Simulation summary

We ran MGGAC on CaBi2O6 (P-31m) and found that its calculated band gap is 2.17 eV.

We ran HSE06 on NiAg2Zn3 (P4/mmm) and found that its density of states within about 0.2 eV of the Fermi level is 0.305 states/eV per atom.

When LaMn2Al2C (P4/mmm) is calculated with PBEsol, the density of states within about 0.4 eV of the Fermi level is 0.589 states/eV per atom, the spin polarisation near the Fermi level is -16.06 % and the largest spin moment on one atom is 0.895 μB.

When I8Br3Cl (P1) is calculated with rVV10, the mean electron mass is 0.72 m_e.

We ran PBEsol on α-CaF2 (-1.5% [111] uniaxial strain) and found that its volume is 13.2 Å³/atom. As measured, unstrained CaF2 (Fm-3m) has a volume of 13.50 Å³/atom (100 K, diffraction).

When RhIn2 (I4/mcm) is calculated with PBEsol+DMFT, the largest lasting moment of a d shell in the paramagnet is 0.039 μB, the largest instantaneous moment of a d shell is 1.140 μB and the mass enhancement of the quasiparticles is 1.055.

When K2BaSnI6 (R3) is calculated with PBEsol, the energy of formation is -1.43 eV/atom.

We ran PET-OMat-S (machine-learned potential) on NiCu2Zn (Fm-3m) and found that its elastic constant C11 is 136.1 GPa, its elastic constant C12 is 146.6 GPa and its elastic constant C44 is 100.1 GPa.

We ran LAK on Sc3AgIn2 (P4/mmm) and found that its density of states within about 0.2 eV of the Fermi level is 0.709 states/eV per atom.

When WN (Pm-3m) (-1% biaxial strain in the (001) plane) is calculated with MACE-MPA-0 (machine-learned potential), the energy relative to the unstrained cell is 4.219 meV/atom and the mean in-plane stress, positive in tension is -5.856 GPa.

We ran PET-OMAD-S (machine-learned potential) on Sc6Zn2HgAl3 (Cmmm) and found that its bulk modulus is 76 GPa.

We ran HSE06 on Ag3SO4F (P-43m) (-1% [110] uniaxial strain) and found that its volume is 14.4 Å³/atom.

We ran PET-OMat-S (machine-learned potential) on ScSi2NbO8 (I-4m2) and found that its shear modulus (Hill average) is 98.45 GPa, its Young's modulus (Hill average) is 254.9 GPa, its elastic constant C11 is 370.5 GPa, its elastic constant C12 is 67.93 GPa, its elastic constant C13 is 142.4 GPa and its elastic constant C33 is 444.9 GPa.

When Al2PAs (R3m) (+2.25% biaxial strain in the (0001) plane) is calculated with LDA, the volume is 22.1 Å³/atom.

We ran PET-OMat-S (machine-learned potential) on VP4 (C2/c) (ε_biax = -2.4% in the (100) plane, all other strains zero) and found that its energy relative to the unstrained cell is 13.88 meV/atom and its mean in-plane stress, positive in tension is -6.232 GPa.

When InGa3BSb5 (R3m) is calculated with MACE-MPA-0 (machine-learned potential), the shear modulus (Hill average) is 21.34 GPa, the Young's modulus (Hill average) is 55.92 GPa, the elastic constant C11 is 78.69 GPa, the elastic constant C12 is 32.94 GPa, the elastic constant C13 is 29.71 GPa and the elastic constant C33 is 101.0 GPa.